DFT results

| crystal | symmetry | system | theory | result | measured |
|---|---|---|---|---|---|
| beta-K2SO4-type barium orthosilicate | - | - | AM05 | calculated maximum bandgap in the neighbourhood of the Fermi energy 4.858 eV; calculated energy gap between occupied and unoccupied states 4.858 eV | - |
| monoclinic HfSrP2O8 | C2/m | As_P, 1/6 substitution | PBEsol0 | calculated maximum bandgap in the neighbourhood of the Fermi energy 7.238 eV; calculated energy gap between occupied and unoccupied states 7.238 eV | - |
| cation-ordered rock-salt lithium orthoniobate | - | As_O (next to 5 Li and 1 Nb), 1/16 substitution | DFT (LDA) | calculated maximum bandgap in the neighbourhood of the Fermi energy 1.312 eV; calculated energy gap between occupied and unoccupied states 0.280 eV | - |
| trigonal Ag2SrBaP2 | P-3m1 | Ge_P, 1/8 substitution | DFT-HSE06 | calculated maximum bandgap in the neighbourhood of the Fermi energy 0.327 eV; calculated energy gap between occupied and unoccupied states 0.000 eV | - |
| cubic Ni2GeO4 (nickel germanate) | Fd-3m | - | DFT-HSE06 | calculated maximum bandgap in the neighbourhood of the Fermi energy 3.781 eV; calculated energy gap between occupied and unoccupied states 3.781 eV; maximum local spin moment 1.740 μ_B | ordered moment 2.2 μB (spinel, for Ni, neutron diffraction) |
| orthorhombic GeS2 (germanium disulfide) | Fdd2 | Fe_Ge (site 1 of 2), 1/12 substitution | DD-RSH-CAM | calculated maximum bandgap in the neighbourhood of the Fermi energy 2.212 eV; calculated energy gap between occupied and unoccupied states 2.212 eV; net spin magnetization integrated over the cell 4 μ_B; maximum local spin moment 4.218 μ_B | undoped GeS2 (phase not stated): band gap 3.4 eV |
| monoclinic ZnCd3Se3Te | Pm | - | DFT-HSE06 | calculated maximum bandgap in the neighbourhood of the Fermi energy 1.538 eV; calculated energy gap between occupied and unoccupied states 1.538 eV | - |
| tetragonal Ga2Mg3Si3N8 | P-4 | Sn_Ga (site 1 of 2), 1/4 substitution | DFT-HSE06 | calculated maximum bandgap in the neighbourhood of the Fermi energy 3.844 eV; calculated energy gap between occupied and unoccupied states 0.000 eV | - |
| In3SeF7 | - | sheet | HISS | calculated maximum bandgap in the neighbourhood of the Fermi energy 4.883 eV; calculated energy gap between occupied and unoccupied states 4.883 eV | - |
| hexagonal Zn2CdS3 | P63mc | - | DFT (LDA) | calculated maximum bandgap in the neighbourhood of the Fermi energy 1.264 eV; calculated energy gap between occupied and unoccupied states 1.264 eV | - |
| KCuTe | P-6m2 | neutral K vacancy, 24-atom cell | r2SCAN+rVV10 | calculated maximum bandgap in the neighbourhood of the Fermi energy 1.089 eV; calculated energy gap between occupied and unoccupied states 0.000 eV | - |
| Cu2ZnSiSe4 | Pmn21 | - | DD-r2SCANH | calculated maximum bandgap in the neighbourhood of the Fermi energy 1.753 eV; calculated energy gap between occupied and unoccupied states 1.753 eV | band gap 2.35 eV (roughly, a direct gap, at room temperature, by electrolyte electroreflectance, on a single crystal) |